Lu24Cu7TiO48 (P1) / r²SCAN+U (remark: the magnetic order is undecided) / highest magnetic moment on any atom 0.65 μB / saturation magnetization 0.01 T / E(lowest non-FM order) − E(FM) 0.0 meV per magnetic atom
CeMgSn (Pnma, no. 62) / DFT-PBEsol / highest magnetic moment on any atom 0.98 μB / saturation magnetization 0.19 T / magnitude of the spin polarization at the Fermi level 79 % / E(lowest non-FM order) − E(FM) 14 meV per magnetic atom [experiment: ordered moment = 1.45 μB (for Ce, 2 K, neutron powder diffraction)]
Ba₂₃Sr₈AgO₃₂ (P4/mmm, no. 123) / r²SCAN0 (remark: the magnetic order is undecided) / highest magnetic moment on any atom 0.36 μB / saturation magnetization 0.01 T
TiMnIr2 (Fm-3m) / DFT (r2SCAN) / highest magnetic moment on any atom 3.94 μB / saturation magnetization 0.99 T / magnitude of the spin polarization at the Fermi level 19 % / E(lowest non-FM order) − E(FM) 63 meV per magnetic atom
cubic cobalt(II) oxide (Fm3̄m, no. 225) / r²SCANh / highest magnetic moment on any atom 2.58 μB / saturation magnetization 0.00 T / E(lowest non-FM order) − E(FM) -77 meV per magnetic atom [experiment: ordered moment = 3.8 μB (for Co, bulk)]
Co₃ZnGa₄ (Pmmm, no. 47) / DFT (r2SCAN) / highest magnetic moment on any atom 1.07 μB / saturation magnetization 0.00 T / magnitude of the spin polarization at the Fermi level 0.00 % / E(lowest non-FM order) − E(FM) -20 meV per magnetic atom
NiIrIn (C2/m, no. 12) / DFT (r2SCAN) / highest magnetic moment on any atom 0.79 μB / saturation magnetization 0.15 T / magnitude of the spin polarization at the Fermi level 34 % / E(lowest non-FM order) − E(FM) 10 meV per magnetic atom
Y₇RhZr₈N₁₆ (P1̄, no. 2) / DFT-PBEsol / highest magnetic moment on any atom 1.30 μB / saturation magnetization 0.00 T / magnitude of the spin polarization at the Fermi level 0.00 % / E(lowest non-FM order) − E(FM) -11 meV per magnetic atom